[HLE16] Ba7Sb4O (space group C2/m), (010) surface, 8.5 Å film: E_vac − E_CBM = 2.25 eV
[LDA] SnGeO4(100) surface (space group #47), film thickness 7.6 Å: E_vac − E_CBM = 6.39 eV
[PBEsol] Cs3K2AgSb2(11-20) surface (space group #166), film thickness 9.3 Å: E_vac − E_CBM = 2.34 eV
[HSE06] Li4CaSb2(11-20) surface (space group #166), film thickness 9.3 Å: E_vac − E_CBM = 2.66 eV
[HSEsol] SnGeTe2, ultrathin sheet (remark: doubtful): E_vac − E_CBM = 3.20 eV
[HSE06] MoTe2 (space group #187), ultrathin sheet, 4L: E_vac − E_CBM = 3.69 eV [expt.: MoTe2 (P63/mmc): electron affinity = 4.14 eV (film, 5.6 nm, UPS valence edge combined with the Tauc gap)]
[r2SCAN+D4] Bi2Te3 (space group #160), ultrathin sheet, layer count 1: E_vac − E_CBM = 4.40 eV [expt.: Bi2Te3 (R-3m): electron affinity = 5.2 eV]
[PBEsol] CaAg2SiSe4(100) surface (space group #23), film thickness 10.6 Å: E_vac − E_CBM = 4.32 eV
[HSE06] Sr2Sn3O8 (space group C2/m), (110) surface, 5.6 Å film: E_vac − E_CBM = 2.77 eV
[LDA] Sb4S2SeTe3 (space group Cm), sheet, 2 layers (remark: doubtful): E_vac − E_CBM = 5.86 eV
[HSE06] Ag2AlBO4(100) surface (space group #82), film thickness 7.2 Å: E_vac − E_CBM = 3.61 eV
[HSE06] TlCO2H, (001) surface slab, ~9 Å thick, outermost O replaced by Se: E_vac − E_CBM = 3.34 eV
[HSE06] Rb2LiCrI6(10-10) surface (space group #164), film thickness 13.6 Å: E_vac − E_CBM = 3.82 eV
[r2SCAN+rVV10] La2GeS5(100) surface (space group #55), film thickness 3.9 Å: E_vac − E_CBM = 5.16 eV
[r2SCAN] InAl3P2Sb2(11-20) surface (space group #156), film thickness 8.3 Å: E_vac − E_CBM = 3.77 eV
[HISS] CdHg2SSe2(100) surface (space group #36), film thickness 19.2 Å: E_vac − E_CBM = 4.86 eV
[MS-B86bl] CaAg2GeF8(010) surface (space group #65), film thickness 7.6 Å: E_vac − E_CBM = 3.82 eV
[PBEsol] α-HGaO2(010) surface (space group #62), film thickness 5.9 Å: E_vac − E_CBM = 4.45 eV
[r2SCAN+D3(BJ)-ATM+SOC] W2S3Te (space group P2/m), sheet, 3 layers (remark: doubtful): E_vac − E_CBM = 3.50 eV
[r2SCAN+D4] BaTlAs (space group P3m1), (11-20) surface, 11.5 Å film: E_vac − E_CBM = 2.80 eV
[HISS+SOC] Sr2ZnO2I2 (space group #139), ultrathin sheet, 2L: E_vac − E_CBM = 2.85 eV
[EV93] MgLa2PtO6(010) surface (space group #14), film thickness 8.5 Å: E_vac − E_CBM = 3.89 eV
[HISS] YScCSe(11-20) surface (space group #160), film thickness 8.9 Å: E_vac − E_CBM = 2.85 eV
[HISS] Pb3Sn2Se4Te (space group R3m), (11-20) surface, 8.6 Å film: E_vac − E_CBM = 3.50 eV